Computed values

strontium telluride (SrTe), (001) film, thickness ≈ 13 Å, Ca substituted for the outermost Sr | HSE06@PBE | ionization potential 5.34 eV
magnesium indium selenide (MgIn$_{2}$Se$_{4}$) (space group R-3m), sheet, 1L nanosheet | r2SCAN+D4 | ionization potential 5.60 eV
gray antimony (Sb), (0001)-oriented surface, 3.7-Å-thick slab | GGA-PBEsol | ionization potential 5.13 eV
TaNbO$_{5}$ (space group P2$_{1}$/m), (010)-oriented surface, 5.8-Å-thick slab | DFT-LDA | ionization potential 6.31 eV
InGaTe$_{5}$ (space group I-4), (100)-oriented surface, 15.9-Å-thick slab | GGA-PBEsol | ionization potential 5.38 eV
SnSiO$_{4}$ (space group Pmn2$_{1}$), (100)-oriented surface, 5.9-Å-thick slab | GGA-PBE | ionization potential 7.25 eV
boron nitride (BN) (space group P-6m2), sheet, 3-layer | SCAN | ionization potential 6.03 eV
silica (SiO$_{2}$), (001) film, thickness ≈ 9 Å, S substituted for the outermost O | MS2 | ionization potential 7.31 eV
antimony selenide (Sb$_{2}$Se$_{3}$) (space group Pnma), sheet, 3-layer | HSE06@PBE | ionization potential 5.26 eV [observed: Sb2Se3 (orthorhombic, Pbnm setting, Pnma): ionisation energy 5.13 eV ((100) face, XPS valence band edge and secondary electron cut-off)]
zinc silicon nitride (ZnSiN$_{2}$) (space group R3m), (11-20)-oriented surface, 9.3-Å-thick slab | HSE06@PBE | ionization potential 6.41 eV
Al$_{4}$P$_{2}$AsSb (space group Cm), (010)-oriented surface, 8.1-Å-thick slab | GGA-PBE | ionization potential 5.34 eV
B$_{4}$N$_{2}$PAs (space group P3m1), (11-20)-oriented surface, 5.9-Å-thick slab | GGA-PBE (remark: doubtful: the cells may differ in a second way, such as a distortion that only some of them made, so their differences needn't come from the stated change) | ionization potential 5.26 eV
InGaN$_{2}$ (space group P3m1), (11-20)-oriented surface, 5.0-Å-thick slab | PBE+D3(BJ) | ionization potential 5.28 eV
iron disulfide (FeS$_{2}$), (001) film, slab thickness of about 8 Å | GGA-PBE | ionization potential 4.50 eV
HgMgTe$_{2}$ (space group R3m), (11-20)-oriented surface, 4.6-Å-thick slab | DFT-LDA | ionization potential 5.67 eV
chalcopyrite copper gallium diselenide, (110)-oriented surface, 3.9-Å-thick slab | HSE06 hybrid DFT | ionization potential 6.21 eV